First-principles data

rhombohedral LuCuS2 (R-3m)
functional: r2SCAN+rVV10
volume: 18 Å³ per atom
experiment: LuCuS2 (Pnma): volume 20.06 Å³/atom (diffraction)

triclinic KSb2F11 (P-1)
functional: HSE06 hybrid DFT
calculated least direct gap: 6.94 eV

monoclinic CoNbBr6 (C2)
functional: r2SCAN+U+rVV10
volume: 28 Å³ per atom

triclinic TlAlCrF7 (P-1)
functional: HSE06 hybrid DFT
calculated band gap: 4.6 eV